DFT results

r²SCAN gives Zr$_3$Ta$_4$C$_7$ (R3m) (ε$_{biax}$ = -1.5% in the (0001) plane) a lattice parameter a of 3.176 Å, a c-axis length of 55.98 Å, a density of 11.01 g cm⁻³, a mean nearest-neighbour distance of 2.249 Å, a shortest C nearest-neighbour distance of 2.221 Å and a maximum first-shell bond length around carbon of 2.332 Å. GGA-PBEsol predicts that WCo$_2$Ni (P4/mmm) has a lattice parameter a of 3.612 Å, a c-axis length of 3.461 Å, a density of 13.25 g cm⁻³ and a mean nearest-neighbour distance of 2.501 Å. HSE06+D3 predicts that COS (R3m) (at p = 1.5 GPa) has a lattice parameter a of 5.907 Å, a c-axis length of 5.696 Å, a density of 1.738 g cm⁻³, a mean nearest-neighbour distance of 1.289 Å, a shortest O nearest-neighbour distance of 1.161 Å and a maximum first-shell bond length around oxygen of 1.161 Å. Experimentally, COS (F0_2, R3m) at ambient pressure has a = 6.21, c = 5.87 Å (below 135 K). r²SCAN+rVV10 predicts that PbO (Pnma) has a lattice parameter a of 12.06 Å, a unit cell dimension b of 3.498 Å, a c-axis length of 3.546 Å, a density of 9.913 g cm⁻³ and a mean nearest-neighbour distance of 2.225 Å. Experiment gives PbO (phase not stated) a density of 9.53 g/cm³. r²SCAN predicts that Mg$_4$Sn$_2$STe$_5$ (P3m1) has a lattice parameter a of 4.238 Å, a c-axis length of 20.88 Å, a density of 5.139 g cm⁻³ and a mean nearest-neighbour distance of 2.946 Å. r²SCAN+D3(BJ) predicts that C16H6F4N2O2 (P21/c) has a lattice parameter a of 12.72 Å, a unit cell dimension b of 4.603 Å, a c-axis length of 11.38 Å, a density of 1.849 g cm⁻³, a mean nearest-neighbour distance of 1.221 Å and a β (conventional cell) of 115.8 deg. When C16H6F4N2O2 (P21/c) is measured, a = 12.708, b = 4.634, c = 11.596 Å (single crystal, 100 K, synchrotron single-crystal X-ray diffraction, on the paper's own axes). GGA-PBEsol predicts that MnB4 (Immm) (+1.5% biaxial strain in the (001) plane) has a lattice parameter a of 2.979 Å, a unit cell dimension b of 4.661 Å, a c-axis length of 5.339 Å, a density of 4.399 g cm⁻³, a mean nearest-neighbour distance of 1.776 Å and a shortest Mn nearest-neighbour distance of 2.049 Å. In the lab, unstrained MnB4 (C2/m) shows a density of 4.45 g/cm³ (X-ray density). r²SCAN gives Sn2Ge3Se2Te3 (Imm2) (-1.5% uniaxial strain along [001]) a lattice parameter a of 4.187 Å, a unit cell dimension b of 6.047 Å, a c-axis length of 22.13 Å, a density of 5.904 g cm⁻³, a mean nearest-neighbour distance of 2.799 Å and a shortest Ge nearest-neighbour distance of 2.652 Å. r²SCAN+D3(BJ) gives C10H24Cu2N4O8 (P-1) (remark: not the ground state) a lattice parameter a of 6.085 Å, a unit cell dimension b of 8.180 Å, a density of 1.899 g cm⁻³, a mean nearest-neighbour distance of 1.182 Å, a shortest H nearest-neighbour distance of 1.085 Å and a maximum first-shell bond length around hydrogen of 1.098 Å. r²SCAN predicts that Sc$_4$RhAu$_2$Ga (R$\bar{3}$m) has a lattice parameter a of 4.732 Å, a c-axis length of 23.07 Å, a density of 8.312 g cm⁻³, a mean nearest-neighbour distance of 2.828 Å, a shortest Au nearest-neighbour distance of 2.826 Å and a maximum first-shell bond length around gold of 3.414 Å. r²SCAN gives Ir$_8$Co (I4/mmm) a lattice parameter a of 8.076 Å, a c-axis length of 3.810 Å, a density of 21.34 g cm⁻³ and a mean nearest-neighbour distance of 2.676 Å. r²SCAN predicts that V$_2$RuPt$_3$Si$_4$ (P$\bar{4}$m2) (at p = 15 GPa) has a lattice parameter a of 3.733 Å, a c-axis length of 10.29 Å, a density of 10.43 g cm⁻³, a mean nearest-neighbour distance of 2.394 Å and a mean bond length between the V site and its 12 nearest neighbours of 2.877 Å. r²SCAN gives CdAg3 (P63/mmc) (+1.5% biaxial strain in the (0001) plane) a lattice parameter a of 5.949 Å, a c-axis length of 4.758 Å, a density of 9.931 g cm⁻³, a mean nearest-neighbour distance of 2.929 Å, a shortest Ag nearest-neighbour distance of 2.925 Å and a maximum first-shell bond length around silver of 3.001 Å. HSE gives Cd$_3$Hg$_2$ZnTe$_6$ (P3m1) a lattice parameter a of 4.584 Å, a c-axis length of 22.62 Å, a density of 6.330 g cm⁻³, a mean nearest-neighbour distance of 2.796 Å, a shortest Te nearest-neighbour distance of 2.674 Å and a maximum first-shell bond length around tellurium of 2.846 Å. r²SCAN gives Cs$_6$TaNbPo$_8$ (P$\bar{4}$3m) a lattice parameter a of 9.387 Å, a density of 5.507 g cm⁻³ and a mean nearest-neighbour distance of 3.132 Å. HSE gives BeHg3S4 (P-43m) a lattice parameter a of 5.645 Å, a density of 6.821 g cm⁻³, a mean nearest-neighbour distance of 2.300 Å, a shortest Be nearest-neighbour distance of 2.144 Å and a maximum first-shell bond length around beryllium of 2.144 Å.